Calculated properties

[a search for surface states (r2SCAN+rVV10)] AgZn2GaSe4 (I-42m) (remark: may differ on a face or cut of like energy): computed semilocal surface band gap = 1.29 eV
[r2SCAN+rVV10] Hf2Te3 (R-3), interstitial B: binding energy of one added B atom = -1.58 eV, volume that one added B atom takes up = 13.8 Å³, change of the cell's net moment with one B atom added = 0.00 μB
[r2SCAN, harmonic] tetragonal Si2 Ta1 Zr2 (No. 127): lowest optical phonon at Γ (negative if imaginary) by r2SCAN = 101 cm⁻¹, highest phonon at Γ without the LO shift by r2SCAN = 435 cm⁻¹, lowest phonon among the waves that double the cell (negative if imaginary) by r2SCAN = 87 cm⁻¹, most imaginary phonon (negative, or 0 if there is none) by r2SCAN = 0 cm⁻¹, top of the phonon spectrum by r2SCAN = 436 cm⁻¹, mean phonon frequency by r2SCAN = 237 cm⁻¹
[r2SCAN+U] triclinic Fe2 Mg2 O24 P5 Ti2 V1 (1-10) (No. 1): surface energy = 0.75 J/m2
[r2SCAN+rVV10] MnSn15Te16 (Im-3m): volume = 31.2 Å³/atom
[RPBE] Fe3Rh4Si (I4/mmm), (114) surface: adsorption energy of O by RPBE = -0.26 eV, adsorption energy of C by RPBE = 2.18 eV, adsorption energy of C less that of O by RPBE = 2.44 eV
[DFT (r2SCAN)] ErPdGa (Pnma): volume = 19.0 Å³/atom
[DFT (r2SCAN)] cubic Ag1 Co3 N1 (111) (No. 221): surface energy = 1.74 J/m2
[r2SCANh] Mg3HgFe4P16O48 (P2): band gap by r2SCANh = 2.70 eV
[DFT (r2SCAN)] Hf2AlSi (Amm2), (100) surface: surface energy = 2.03 J/m2
[DFT (r2SCAN)] orthorhombic Mo1 Zn3 Zr4 (No. 65): volume = 18.5 Å³/atom
[r2SCAN+U] monoclinic Ni1 O3 Si1 (No. 15) (remark: or more): electron mass in the lightest direction = 50.00 mₑ, electron mass in the heaviest direction = 50 mₑ, hole mass in the heaviest direction = 50 mₑ
[DFT (r2SCAN)] rhombohedral B2 Cr1 (No. 166): bulk modulus = 283 GPa; vs lab value: B2 Cr1 (P6/mmm): bulk modulus = 228 GPa
[r2SCANh] wurtzite InAs (P63mc): computed least direct gap = 0.58 eV, density = 5.58 g/cm³, energy above competing phases = 6 meV/atom; vs lab value: InAs (F-43m): density = 5.66 g/cm³ (300 K); InAs (wurtzite, P63mc): band gap = 0.48 eV (nanostructure, 10 K, polarized photocurrent spectroscopy)
[DFT (r2SCAN)] triclinic Ca3 Ga3 N5 (No. 2): bulk modulus = 110 GPa
[EOM-CCSD] tetragonal I2 O1 Rb4 (No. 139): mean energy of the F centre's absorption band by EOM-CCSD = 1.97 eV, photon energy of the lowest part of the F centre's band by EOM-CCSD = 1.90 eV, splitting of the F centre's band by EOM-CCSD = 0.21 eV
[B3LYP] LaY3In4(AsO4)8 (I-42m): computed band gap with spin-orbit coupling = 4.35 eV, density = 5.17 g/cm³, energy above competing phases = 54 meV/atom
[DFT (r2SCAN)] Y2ScCu4Ge4 (Immm): volume = 16.9 Å³/atom
[DFT (r2SCAN)] triclinic Au1 O6 Tb3 (No. 2): volume = 13.7 Å³/atom
[DFT (r2SCAN)] chalcopyrite AgAlSe2 (I-42d), (110) surface: surface energy = 0.42 J/m2
[DFT (r2SCAN)] rhombohedral As4 Fe4 Zr5 (No. 160): energy of formation = -0.45 eV/atom
[DFT (r2SCAN)] cubic Co3 Ir1 (211) (No. 221): work function = 4.74 eV
[hybrid DFT (HSE06)] orthorhombic As5 Ca2 Rb1 (No. 36): computed least direct gap = 1.19 eV, computed band gap with spin-orbit coupling = 1.09 eV
[r2SCAN+rVV10] double perovskite Sr2MgWO6 (110) (No. 87) (remark: from the mean of two faces 1.6 eV apart): semilocal ionisation energy = 5.71 eV, semilocal electron affinity = 2.26 eV